With HSE12s+SOC, we obtain for PtSi₄C₄Sn in P3m1 (+0.5% (112̄0) biaxial strain) a volume of 12.6 Å³ per atom. With r2SCAN, we obtain for NaLi₂Zr₃Rh₃Sn₃ in Imm2 (external pressure of 9 GPa) a volume of 16.2 Å³ per atom. With LDA, we obtain for YZrSb₂ in R3̄m a volume of 25.6 Å³ per atom. Calculations on Ca₄Te₃O in Pm3̄m with LDA yield a volume of 26.8 Å³ per atom. With r2SCAN, we obtain for MnCoPtNi in Pmmm (+0.75% biaxial strain in the (001) plane) a volume of 13.0 Å³ per atom. Calculations on ordered Si₀.₅Sn₀.₅ in Pmma (external pressure of 4 GPa) with GFN1-xTB (tight binding) yield a volume of 25.6 Å³ per atom. Calculations on CsCdClBr₂ in P2₁/m with WC yield a volume of 33.8 Å³ per atom. With PBEsol, we obtain for CsK₂InCl₆ in R3̄ a volume of 33.8 Å³ per atom. In the lab, unstrained BaSi2 (Pnma) shows a volume of 29.03 Å³/atom (diffraction). Calculations on orthorhombic barium disilicide (+1.5% uniaxial deformation along [001]) with r2SCAN yield a volume of 29.7 Å³ per atom. Calculations on WC-type ZrSe with TM yield a volume of 19.7 Å³ per atom. Calculations on CuSiSO₂ in Pmc2₁ (external pressure of 1 GPa) with HSE06+D3(BJ) (remark: doubtful) yield a volume of 13.4 Å³ per atom. With LDA, we obtain for ZrAuGa in P63/mmc a volume of 17.3 Å³ per atom. Calculations on TaTiZnGa in I4̄m2 with HSE03+SOC yield a volume of 15.7 Å³ per atom. Calculations on Sr₂La₂O₂S₃ in C2/m with r2SCAN yield a volume of 25.3 Å³ per atom. With r2SCAN, we obtain for KLuPo₂ in P6₃/mmc a volume of 37.2 Å³ per atom. Calculations on Zn₇Se₃Te₄ in R3m with r2SCAN yield a volume of 26.0 Å³ per atom. With PET-OMat-S (machine-learned potential), we obtain for CsRbZnTe in I4̄m2 a volume of 44.0 Å³ per atom. Calculations on Cs2PbBr6 in Fm-3m with PBEsol yield a volume of 35.7 Å³ per atom. Calculations on AgAl₃ in P4/nmm with r2SCAN yield a volume of 16.3 Å³ per atom. With rVV10, we obtain for Pt4S2Se5Te in P3m1 (+1.5% biaxial strain in the (0001) plane) a volume of 21.8 Å³ per atom. As measured, GaTe (C2/m) has a volume of 29.94 Å³/atom (diffraction). With LDA, we obtain for gallium telluride in R3m a volume of 29.1 Å³ per atom. With HSE06, we obtain for Ta₅Cu in Cmmm a volume of 17.1 Å³ per atom. Calculations on Sc₂Te₂Se in Cc with PET-OMat-S (machine-learned potential) yield a volume of 28.6 Å³ per atom. As measured, unstrained SnO2 (P42/mnm) has a volume of 11.92 Å³/atom (diffraction). Calculations on pyrite-type tin dioxide in Pa3̄ (-0.5% uniaxial deformation along [111]) with N12 yield a volume of 11.0 Å³ per atom. Calculations on ordered MgAsS₂Br₀.₅Cl₀.₅ in Cm with MACE-MPA-0 (machine-learned potential) yield a volume of 22.7 Å³ per atom. Calculations on YZnPO in R-3m with r2SCAN yield a volume of 16.4 Å³ per atom. Measurements on unstrained ZnAl2Se4 (I-4) find a volume of 23.58 Å³/atom (diffraction). With HISS, we obtain for zinc aluminum selenide in P4̄2m (+1.5% uniaxial deformation along [110]) a volume of 23.9 Å³ per atom. Calculations on ZrTiN2 in C2/m with r2SCAN yield a volume of 10.8 Å³ per atom. With r2SCAN+rVV10, we obtain for Co₂Al₂Si in P3̄m1 (+1% uniaxial deformation along [0001]) a volume of 12.7 Å³ per atom. With PBEsol, we obtain for Nb3Pd2 in I4/mmm (+3% biaxial strain in the (001) plane) a volume of 16.7 Å³ per atom. With PBEsol, we obtain for NaLi₂BrI₂ in I4/mmm a volume of 25.9 Å³ per atom. With PBEsol, we obtain for HfRuAl₂ in F4̄3m a volume of 15.4 Å³ per atom.